DFT results

TiPdGe in P-62m, -1% uniaxial strain along [11-20] | PBEsol | c-axis length 3.709 Å | crystal density 8.261 g cm⁻³ | average nearest-neighbour interatomic distance 2.539 Å | shortest Pd–neighbor distance in the first coordination shell 2.454 Å | longest Pd–X distance (X = first-shell neighbor) 2.507 Å | average lateral strain 0.362 %; vs experiment: unstrained TiPdGe (P-62m): a = 6.603, c = 3.7 Å (293 K, diffraction)
AuCoAs2 in P-3m1, +1.5% biaxial strain in the (10-10) plane | PBE | c-axis length 5.407 Å | crystal density 9.766 g cm⁻³ | average nearest-neighbour interatomic distance 2.487 Å | shortest Co–neighbor distance in the first coordination shell 2.415 Å | longest Co–X distance (X = first-shell neighbor) 2.704 Å | strain along the (10-10) plane normal -1.796 %
PbSn4Se5 in I4/mmm, +1.2% uniaxial strain along [100] | PBE | c-axis length 30.44 Å | crystal density 6.303 g cm⁻³ | average nearest-neighbour interatomic distance 3.013 Å | shortest Se–neighbor distance in the first coordination shell 2.995 Å | longest Se–X distance (X = first-shell neighbor) 3.104 Å | average lateral strain -0.367 %
HgO in P63mc | PBEsol (remark: doubtful) | c-axis length 5.533 Å